Computed values

Crystal & Space group & System & Method & Remark & Result & observed \\
\hline
monoclinic Se$_{2}$I & C2/m, monoclinic & - & evGW0@r2SCAN & - & computed smallest direct gap 1.461 eV & - \\
triclinic C$_{20}$H$_{10}$N$_{2}$ & P-1, triclinic & under 2 GPa & GW (G0W0@HSE06) & - & computed smallest direct gap 2.280 eV & - \\
cubic SnTiCa$_{2}$O$_{6}$ & Fm-3m, cubic & - & GGA-PBEsol & - & computed smallest direct gap 3.276 eV & - \\
bcc Ar & - & - & HSE06+D3 & - & computed smallest direct gap 10.15 eV & Ar (fcc, Fm-3m): band gap = 14.15 eV \\
C12H4F4Cl2Se2 & P-1 & -1% uniaxial strain along [010] & HSE06+D3 & - & computed smallest direct gap 2.632 eV; energy relative to the unstrained cell 0.213 meV/atom; uniaxial stress, positive in tension -0.545 GPa & - \\
tetragonal Ga$_{3}$AgAs$_{2}$Te$_{2}$ & P-4m2, tetragonal & - & HSE06 hybrid DFT & - & computed smallest direct gap 0.727 eV & - \\
C6H8N2O2 & P21/c & at 1.5 GPa & DFT-LDA & - & computed smallest direct gap 2.290 eV & - \\
tetragonal GeI$_{4}$ & I-42m, tetragonal & under 6 GPa & HSE06+D3 & - & computed smallest direct gap 2.114 eV; hole mass (harmonic mean over directions) 0.412 m_e & - \\
rhombohedral BiBa$_{2}$Cl & R-3m, rhombohedral & - & DD-RSH-CAM & - & computed smallest direct gap 1.685 eV & - \\
InAlSbAs & Pmm2 & - & GW (G0W0@PBE) & - & computed smallest direct gap 0.672 eV & - \\
monoclinic CaAg$_{2}$Br$_{4}$ & C2/m, monoclinic & - & DD-r2SCANH & - & computed smallest direct gap 4.411 eV & - \\
Co8P8Te5Se3 & P1 & -1% biaxial strain in the (001) plane & GW (G0W0@PBEsol) & - & computed smallest direct gap 0.985 eV & - \\
trigonal Sn$_{3}$TiSSe$_{7}$ & P3m1, trigonal & under 2 GPa & HSE06+D3(BJ) & - & computed smallest direct gap 0.890 eV & - \\
triclinic HgZn$_{2}$Te$_{3}$ & P1, triclinic & +2.4% uniaxial strain parallel to [001] & mBEEF & - & computed smallest direct gap 0.483 eV & - \\
AgCdHgBSe4 & I-4 & +3% uniaxial strain along [100], other dimensions held & evGW0@r2SCAN & - & computed smallest direct gap 0.581 eV & - \\
4H-ZnS & - & shear strain of +5.4% between the [0001] and [1-100] directions & r2SCAN meta-GGA & - & computed smallest direct gap 2.643 eV & unstrained ZnS (4H, P63mc): band gap = 3.85 eV \\
orthorhombic CaCd$_{3}$O$_{4}$ & Cmmm, orthorhombic & - & MS-B86bl & - & computed smallest direct gap 0.300 eV & - \\
cubic AuScSr$_{2}$O$_{6}$ & Fm-3m, cubic & - & QSGW & - & computed smallest direct gap 4.323 eV & - \\
YGaI2Cl2 & P-1 & +1% biaxial strain in the (001) plane & DD-r2SCANH & - & computed smallest direct gap 3.480 eV & - \\
Sr2TeI2 & R-3m & - & DD-RSH-CAM & - & computed smallest direct gap 5.055 eV & - \\
SnCl3Br & Pmn21 & - & HSE06+D3(BJ) & - & computed smallest direct gap 4.343 eV & - \\
Pb2Hf2ZrO8 & C2/m & - & GW (G0W0@r2SCAN) & - & computed smallest direct gap 4.949 eV & - \\
SrNbNO2 & Ima2 & - & GGA-PBEsol & - & computed smallest direct gap 1.338 eV & SrNbNO2 (alloy, I4/mcm): band gap = 1.9 eV (optical absorption edge) \\
alpha-MoO$_{3}$ & Pnma, orthorhombic & +1.6% (100) biaxial strain & DSH & - & computed smallest direct gap 5.112 eV & MoO3 (orthorhombic alpha-MoO3, Pnma): smallest direct gap = 3.2 eV (nanostructure, diffuse reflectance spectroscopy) \\
LaBiCu2O4 & P-3m1 & - & DSH & - & computed smallest direct gap 3.991 eV & - \\
monoclinic CuLuSSe & C2/m, monoclinic & - & N12-SX & - & computed smallest direct gap 2.020 eV & - \\
cubic InLiCs$_{2}$Cl$_{6}$ & Fm-3m, cubic & - & DD-RSH-CAM & - & computed smallest direct gap 5.964 eV & - \\
trigonal SrSiV$_{2}$O$_{8}$ & P-3m1, trigonal & - & GGA-PBEsol & doubtful: the cell's symmetry or starting geometry may have kept it from a lower structure & computed smallest direct gap 2.969 eV & - \\
orthorhombic LuLaO$_{3}$ & Pnma, orthorhombic & -2.4% (100) biaxial strain & HSE06@PBE & doubtful: a single step from semilocal orbitals may not be sound here & computed smallest direct gap 7.478 eV & unstrained LuLaO3 (perovskite, Pnma): optical gap = 5.6 eV \\
orthorhombic Li$_{2}$SiSe$_{3}$ & Cmc2$_{1}$, orthorhombic & - & revPBE0 & - & computed smallest direct gap 4.244 eV; median energy of the optical transitions 7.988 eV & - \\
K8NaLi3As4 & Imm2 & - & HSE06 hybrid DFT & - & computed smallest direct gap 0.921 eV & - \\
Mg3Al2P4 & C2/c & - & HSE06 hybrid DFT & - & computed smallest direct gap 2.203 eV; median energy of the optical transitions 5.351 eV & - \\